Simulation summary

Formula & Space group & Method & Remark & Magnetic moment [μB/atom] & measured \\
\hline
NdIr₃B₂ & No. 191 & r²SCAN & 4f moments left out & 0.0 & - \\
Ti3WMo2B4 & Amm2 & r²SCAN & - & 0.0 & - \\
Na₃AgO₂ & No. 72 & r2SCAN+rVV10 & - & 0.0 & - \\
VSbO₄ & No. 52 & r2SCAN+rVV10 & - & 0.0 & - \\
ZrFe₃ & No. 194 & r²SCAN & - & 1.5 & - \\
GdRh₂ & No. 227 & r²SCAN & - & 2.3 & net moment = 2.33 μB/atom (roughly, by magnetic measurements) \\
AsN9 & P21/c & HSE06+D3 & - & 0.0 & - \\
HfTa₃N₄ & No. 221 & r²SCAN & - & 0.0 & - \\
HoAl₃Cl₁₂ & No. 151 & r2SCAN+rVV10 & 4f moments left out & 0.0 & - \\
Ti₄MoCo₃ & No. 123 & r²SCAN & the magnetic order is undecided & 0.3 & - \\
Li2Pd3B & P4332 & r²SCAN & - & 0.0 & - \\
InSnSe & No. 166 & r2SCAN+rVV10 & - & 0.0 & - \\
Ti₂VC₃ & No. 71 & r²SCAN & - & 0.0 & - \\
Sc₃AsTe₂ & No. 12 & vdW-DF3-opt2 & - & 0.0 & - \\
TiNb₃C₄ & No. 65 & r²SCAN & - & 0.0 & - \\
MnCu8 & I4/mmm & r²SCAN & - & 0.0 & - \\
NaMgVO4 & Pnma & r2SCAN+U & - & 0.0 & - \\
Li₂Pd₂Si & No. 139 & r2SCAN+rVV10 & - & 0.0 & - \\
Ti₄GaSn & No. 187 & r2SCAN+rVV10 & the magnetic order is undecided & 0.1 & - \\
Ag₂HgSiTe₄ & No. 121 & HSEsol & - & 0.0 & - \\
CuCdAlS₃ & No. 8 & r²SCAN & - & 0.0 & - \\
Sr₂ScF₇ & No. 14 & r²SCAN & - & 0.0 & - \\
Ba4Nb2WO12 & R3m & r2SCANh & - & 0.0 & - \\
CrV₂S₄ & No. 12 & r²SCAN & - & 0.0 & - \\